According to r2SCAN+U with independent particles and r2SCAN+U's gap, at long wavelengths, La2FeRhO6 [P21/c] has an independent-particle birefringence Δn in the long-wavelength limit of 0.021 and an index of refraction n(λ → ∞) at the independent-particle level of 2.63.
According to Boltzmann equation in PET-MAD, on a structure that the potential relaxed and DFT didn't, KHgAuSnTe<sub>4</sub> [C2, No. 5] (temperature: 300) has an orientationally averaged κ<sub>ph</sub> at room temperature from the BTE with MLIP force constants of 0.38 W/(m·K), a highest principal lattice thermal conductivity at room temperature from the Peierls–Boltzmann equation with a machine-learned force field of 0.63 W/(m·K), a lattice thermal conductivity along the least conductive direction at room temperature (BTE, machine-learned potential) of 0.24 W/(m·K), a ratio of maximum to minimum directional lattice thermal conductivity at room temperature from the Boltzmann transport equation with a machine learning interatomic potential of 2.58, an isotopically pure mean κ<sub>L</sub> at room temperature (MLIP, BTE) of 0.39 W/(m·K) and an average fractional linewidth Γ/ω at room temperature from the phonon BTE with an ML potential of 4.74 %.
At the DFT-r2SCAN level, GaN [P42/mnm] shows a bulk elastic modulus of 185 GPa. In experiments on GaN (P63mc), the bulk modulus is 210 GPa (isotropic average of measured elastic constants).
According to DFT-HSE06, KSrTiTaO<sub>6</sub> [Cm, No. 8] has a theoretical E<sub>g</sub> (direct) of 3.83 eV and a theoretical band gap with SOC of 3.16 eV.
At the r2SCAN+U level, NdLuTi2O7 [Ima2] shows a ΔE<sub>f</sub> of -3.61 eV/atom.
According to derived from AMSET without the carriers' screening of phonons (r2SCAN's bands fitted to HSE06's, with spin-orbit coupling), and from the phonons' Boltzmann equation (r2SCAN+U), Cu<sub>4</sub>WO<sub>5</sub> [I-4, No. 82] (temperature: 300) has a dimensionless figure of merit at 600 K, optimized over hole concentration, with the phonon thermal conductivity scaled from 300 K of 0.54.
According to DFT-r2SCAN, Cu3Sn4 [R-3m] has a signed spin polarisation of the current (majority +, minority −) of 0.00 %, a lowest intraband plasma frequency over all polarization directions of 7.00 eV, a maximum plasma frequency over all directions of 7.48 eV, a resistivity × mean free path (ρλ) of 10.7 10⁻¹⁶ Ω m², a ρλ along the best axis of 10.2 10⁻¹⁶ Ω m² and a ρ<sub>0λ</sub> along the worst transport axis of 11.7 10⁻¹⁶ Ω m².
At the r2SCAN, harmonic level, TaMo2 [I4/mmm] shows a lowest zone-centre optical mode frequency calculated with r2SCAN (negative if imaginary) of 167 cm-1, a max. phonon frequency at q = 0 (r2SCAN, without NAC) of 282 cm-1, a softest cell-doubling zone-boundary phonon in r2SCAN (imaginary frequencies given as negative) of 85 cm-1, a frequency of the most unstable phonon mode from r2SCAN (negative, or 0 if all modes are stable) of 0 cm-1, a max. phonon freq. (r2SCAN) of 282 cm-1 and a mean phonon wavenumber at the r²SCAN level of 189 cm-1.
According to DD-r2SCANH with spin-orbit coupling, LaCuO<sub>2</sub> [Pnma, No. 62] has a DD-r2SCANH minimum direct gap minus fundamental gap of 0.40 eV.
At the DFT-r2SCAN level, La<sub>12</sub>Sc<sub>7</sub>Ga<sub>12</sub>SbO<sub>48</sub> [R-3, No. 148] shows a volume per atom of 13.4 Å³ per atom.
At the HSE06+D3 level, CaZrGeO<sub>5</sub> [C2/c, No. 15] shows a magnetization M of 0.00 μ_B/atom.
At the DFT-r2SCAN level, a chalcopyrite BeSnP<sub>2</sub>(102) slab shows a surface energy per unit area of 1.04 J/m^2.
According to G0W0 with the Bethe-Salpeter equation (from r2SCAN), (As<sub>2</sub>)(S<sub>6</sub>)<sub>2</sub>(As<sub>4</sub>O<sub>6</sub>)<sub>2</sub> [R-3m, No. 166] has a theoretical optical gap E<sub>opt</sub> from G_0W_0 plus the Bethe-Salpeter equation of 2.51 eV, a lowest zero-momentum exciton energy E<sub>X</sub> (G0W0/BSE) of 2.51 eV and a theoretical binding energy of the exciton associated with the optical gap of 1.73 eV.
At the Boltzmann equation in PET-MAD, on a structure that the potential relaxed and DFT didn't level, K<sub>2</sub>Al<sub>4</sub>GeSiAs<sub>2</sub> [P3m1, No. 156] (temperature: 300) shows an orientationally averaged κ<sub>ph</sub> at room temperature from the BTE with MLIP force constants of 5.32 W/(m·K), a highest principal lattice thermal conductivity at room temperature from the Peierls–Boltzmann equation with a machine-learned force field of 7.12 W/(m·K), a lattice thermal conductivity along the least conductive direction at room temperature (BTE, machine-learned potential) of 1.73 W/(m·K), a ratio of maximum to minimum directional lattice thermal conductivity at room temperature from the Boltzmann transport equation with a machine learning interatomic potential of 4.12, an isotopically pure mean κ<sub>L</sub> at room temperature (MLIP, BTE) of 5.39 W/(m·K) and an average fractional linewidth Γ/ω at room temperature from the phonon BTE with an ML potential of 1.36 %.
At the DFT-r2SCAN level, K<sub>4</sub>TeAt<sub>2</sub> [I4/mmm, No. 139] shows a pressure dependence of the mean index of refraction d⟨n⟩/dP of 37.42 10⁻³ per GPa, a maximum stress-optic constant C of 15.32 per TPa, a maximum acousto-optic figure of merit M<sub>2</sub> for longitudinal waves of 31.56 10⁻¹⁵ s³/kg and a Brillouin figure (n⁷p²/ρv)_max of 217.2 10⁻⁹ m² s/kg.
According to DFT-r2SCAN, LiMg<sub>2</sub>SbP [Immm, No. 71] has a smallest eigenvalue of the plasma frequency tensor of 0.14 eV, a median-to-maximum ratio of the plasma frequencies along the three principal axes of 0.48, a planar-surface α<sub>s</sub> of 62 %, a localised surface plasmon Q factor (−ε<sub>1</sub>/ε<sub>2</sub>) for 1064 nm light of 1.05, a reflectivity R(λ = 1064 nm) of 39 % and a reflectivity difference ΔR between polarisations at λ = 1064 nm of 85 points.
At the DFT-r2SCAN level, Lu<sub>10</sub>Bi<sub>2</sub>Pt<sub>2</sub>Sn<sub>7</sub>Ge<sub>3</sub>O<sub>42</sub> [P-3m1, No. 164] shows a ρ of 8.92 g/cm³, an energy relative to competing phases of 22 meV/atom and an energy of cohesion of 5.72 eV/atom.
At the MPB, on r2SCAN+rVV10 with the gap of HSE06 level, InSiSe<sub>3</sub> [P-31m, No. 162] (remark: the shortest wavelength that was tried) shows a lower wavelength bound of a waveguide's anomalous-dispersion regime of 842 nm.
According to r2SCAN+rVV10, a CuAl<sub>3</sub>O<sub>2</sub>N<sub>2</sub>(01-13) slab [P-3m1, No. 164] has a surface energy per unit area of 1.76 J/m^2.
According to r2SCAN+U, AgCuF<sub>4</sub> [P-1, No. 2] has a magnetization M of 0.00 μ_B/atom.
According to DFT-r2SCAN, LiPdSb [P6<sub>3</sub>/mmc, No. 194] has a shear modulus of 19 GPa and a Young modulus of 53 GPa.
According to DFT-r2SCAN, BaSrTi<sub>2</sub>O<sub>6</sub> [P4/mmm, No. 123] has a ρ of 5.61 g/cm³, an energy relative to competing phases of 5 meV/atom and an energy of cohesion of 6.45 eV/atom.
According to DFT-r2SCAN, TaMo [Cmmm, No. 65] has a shear modulus of 94 GPa and a Young modulus of 250 GPa.
At the DFT-r2SCAN level, the (0001) surface of Rb<sub>2</sub>W<sub>3</sub>O<sub>9</sub>(SeO<sub>3</sub>) [P6<sub>3</sub>, No. 173] shows a surface energy per unit area of 0.26 J/m^2.